DFT results

We ran DFT (PBE) on CuInSSe (space group P3m1) and found that its formation energy per atom is -0.4 eV/atom.
We ran DFT (PBE) on ScCdInO4 (space group R3m) (remark: doubtful: it includes the strain energy of another functional's geometry) and found that its formation energy per atom is -2.1 eV/atom.
We ran DFT (PBEsol) on a neutral P vacancy in NbPS (space group Immm) (30-atom cell, from the pure elements) and found that its ΔEf is 1.7 eV.
When a neutral Si monovacancy (site 8 of 8) in HfTi7Si8 (space group Pm) (32-atom supercell, elemental reference states) is calculated with DFT (PBE), the ΔEf is 2.6 eV.
When a Sc substitutional on Zr in Ba2ZrTaO6 (space group Fm-3m) (1 out of 4) is calculated with DFT (PBEsol) (remark: doubtful), the density of electronic states g(E) within roughly 0.4 eV on either side of the Fermi level is 0.165 states/eV per atom.
We ran DFT (PBE) on ScInO3(0001) surface (space group R-3) (film thickness 14.5 Å) and found that its average nearest-neighbour interatomic distance is 2.079 Å, its separation of the film's two opposite outermost atomic planes is 12.45 Å and its closest atom–atom distance is 2.004 Å.
We ran rigid-ion Morse (force field) on rutile GeO2 and found that its volume per atom is 9 A^3/atom. As measured, it has a volume of 9.21 Å³/atom (diffraction).
When Ti3CoPd2Ge3(110) surface (space group Amm2) (film thickness 7.1 Å) is calculated with DFT (PBE), the density of electronic states g(E) within roughly 0.2 eV on either side of the Fermi level is 0.728 states/eV per atom.
When a neutral Mg vacancy in half-Heusler LiMgBi (space group F-43m) (24-atom cell, from the pure elements) is calculated with MACE-MPA-0 (machine-learned potential), the ΔEf is 1.0 eV.
We ran Stillinger-Weber (force field) on Cd2SSe (space group Pmn2_1) and found that its volume per atom is 26 A^3/atom.
We ran PET-MAD-S 1.6 (machine-learned potential) on HfTa2C3 (space group P-3m1) and found that its Voigt–Reuss–Hill shear modulus is 147.9 GPa, its Hill Young's modulus EH is 369.5 GPa, its single-crystal elastic constant C11 is 440.5 GPa, its single-crystal elastic constant C12 is 133.3 GPa, its single-crystal elastic constant C13 is 175.4 GPa and its single-crystal elastic constant C33 is 362.8 GPa.
When In4AlSb5 (space group I-4) is calculated with DFT (r2SCAN) (remark: doubtful: it includes the strain energy of another functional's geometry), the formation energy per atom is -0.3 eV/atom.
We ran DFT (PBE) on CrZn2Te3(010) surface (space group Imm2) (film thickness 13.2 Å) and found that its E_vac − EF is 4.8 eV.
When LaSi2TaO8(100) surface (space group I-4m2) (film thickness 3.4 Å) is calculated with PW91, the E_vac − E_CBM is 4.9 eV.
We ran DFT (LDA) on a neutral Si monovacancy (next to 3 Ge and 1 Si) in SiGe (space group Pmc2_1) (24-atom host supercell, Ge-rich regime) and found that its ΔEf is 2.8 eV.
We ran DFT (PBE) on the (110) surface of MgO (space group Fm-3m) (12.0 Å film) and found that its E_vac − E_CBM is 2.6 eV. Experiment gives MgO (Fm-3m) an electron affinity of 1 eV.